formula & symmetry & case & functional & remark & calculated band-gap energy [eV] & experiment \\
\hline
almandine garnet Al$_{2}$Fe$_{3}$Si$_{3}$O$_{12}$ & - & - & r2SCANh & - & 2.6 & - \\
beta-RuP4 & P-1 & on the r2SCAN structure & r2SCAN0 & - & 2.8 & band gap = 0.64 eV (h, triclinic, powder, 400 to 550 K, thermal gap, twice the resistivity activation energy, resistivity vs temperature) \\
mercury chromium selenide & Fd$\bar{3}$m, No. 227 & - & r2SCANh & - & 0.5 & band gap = 0.8 eV (295 K, optical absorption edge) \\
alpha-copper(I) thiocyanate & - & on the r2SCAN structure & LC-ωPBE & - & 8.7 & CuSCN (phase not stated): band gap = 3.5 eV \\
CrSc$_{3}$O$_{6}$ & R$\bar{3}$, No. 148 & - & HSE06+D3 & - & 5.0 & - \\
rock salt rubidium bromide & - & - & HSEsol & - & 5.4 & band gap = 7.51 eV (NaCl structure) \\
chalcopyrite copper gallium diselenide & - & on the r2SCAN structure & PBE0 & - & 2.0 & band gap = 1.67 eV (chalcopyrite, direct) \\
Li2SiO3 & Cmc21 & - & HSE & - & 7.2 & - \\
omeiite (OsAs$_{2}$) & Pnnm, No. 58 & on the r2SCAN structure & G₀W₀@PBE & - & 0.9 & band gap = 0.9 eV (powder, 300 K, optical reflectance) \\
InTlP$_{2}$Se$_{6}$ & P$\bar{1}$, No. 2 & on the r2SCAN+rVV10 structure & G₀W₀@r2SCAN & - & 2.5 & - \\
neodymium scandate & Pnma, No. 62 & - & LAK & 4f levels left out & 5.0 & NdScO3 (Pnma): band gap = 5.52 eV (film, ellipsometry) \\
Magnéli phase V$_{5}$O$_{9}$ & - & on the r2SCAN+U structure & HSE & - & 0.8 & band gap = 0.2 eV \\
cubic double perovskite barium zinc tungstate & - & on the r2SCAN structure & G₀W₀@r2SCAN & - & 4.8 & - \\
α-quartz GeO2 & P3121 & - & vdW-DF3-opt2 & - & 3.2 & band gap = 6.6 eV (hexagonal, quartz type) \\
aluminum bromide & P2$_{1}$/c, No. 14 & - & HSE06+D3 & - & 5.3 & - \\
magnesium chromite & Cmcm, No. 63 & - & HSEsol & - & 3.9 & MgCr2O4 (Fd-3m): band gap = 3.47 eV (nanostructure, UV-vis absorbance) \\
lawsonite (CaAl$_{2}$Si$_{2}$O$_{7}$(OH)$_{2}$·H$_{2}$O) & Cmcm, No. 63 & - & r2SCANh & - & 7.0 & - \\
orthorhombic cesium lead bromide & Pnma, No. 62 & - & HSE & - & 2.7 & - \\
corundum-type Ta$_{2}$Mg$_{4}$O$_{9}$ & - & - & r2SCANh & - & 5.8 & - \\
zincochromite (zinc chromite) & - & - & B3LYP & - & 4.7 & - \\
Ruddlesden-Popper strontium orthotitanate & - & on the r2SCAN structure & HSE & - & 3.5 & band gap = 3.52 eV (powder, 295 K, diffuse reflectance) \\
antifluorite lithium selenide & Fm$\bar{3}$m, No. 225 & - & r2SCAN+D3 & - & 3.5 & - \\
antifluorite K2Se & Fm-3m & on the r2SCAN+rVV10 structure & LC-ωPBE & - & 7.7 & - \\
cubic iron disulfide & - & - & r2SCAN0 & - & 4.0 & - \\